Computed values

* BeCdZn<sub>2</sub>S<sub>4</sub> (R3m), neutral Zn on the Be site (ZnBe), 32-site supercell, all Δμ = 0 relative to the elemental phases: SevenNet-l3i5 (machine-learned potential) ΔE<sub>f</sub> 0.09 eV
* TaFeGe (P6<sub>3</sub>mc), Nb dopant on a Ta site (NbTa), 1/12 substitution: r²SCAN+rVV10 (remark: doubtful: it includes the strain energy of another functional's geometry) ΔE<sub>sub</sub> -0.22 eV
* In4GaAl2N7 (Cm), neutral In vacancy (site 4 of 4), 28-atom cell: DFT-PBEsol net spin magnetic moment per cell 3 μB, highest spin moment of any atom 0.522 μB
* Sc4Ge2O (I4/mmm), In substituting for Ge, 1 in 10: DFT-PBEsol ΔE<sub>sub</sub> 1.10 eV
* Ba<sub>2</sub>CoB<sub>2</sub>O<sub>6</sub> (C2/m): DFT-PBEsol (remark: not the ground state) net magnetic moment μ 0.27 μ_B/atom
* CaCuAl(100) slab (Pnma), 10.5 Å thin film: hybrid DFT (HSE06) (remark: doubtful: it includes the strain energy of another functional's geometry) surface energy σ 1.05 J m-2
* PtPd<sub>3</sub>Ga<sub>4</sub> (R3), Au dopant on a Pd site (AuPd), 1/12 substitution: DFT (LDA) DOS within ~0.4 eV of E<sub>F</sub> 0.205 states/eV per atom
* Sc2PAs (R-3m), N substituting for P, 1 in 13: DFT-PBEsol DOS within ~0.4 eV of E<sub>F</sub> 0.168 states/eV per atom
* Cr2GaN (R3m), (11-20) surface, 8.5 Å film: GAM (remark: doubtful: the cells may be in different spin or electronic states, so their differences needn't come from the stated change) net magnetic moment μ 0.42 μ_B/atom
* chalcopyrite cadmium silicon arsenide (I-42d): WC calculated largest E<sub>g</sub> near the Fermi energy 0.523 eV, calculated energy separation between the highest filled and lowest empty states 0.523 eV; vs expt.: band gap = 1.6 eV
* Ca<sub>3</sub>MgIn<sub>4</sub>(110) slab (P4/mmm), 10.5 Å thin film: HSEsol (remark: doubtful: the cells may differ in a second way, such as a distortion that only some of them made, so their differences needn't come from the stated change) DOS within ~0.2 eV of E<sub>F</sub> 0.405 states/eV per atom
* La3CBi (Pm-3m): DFT-PBEsol V/N 27.4 Å³/atom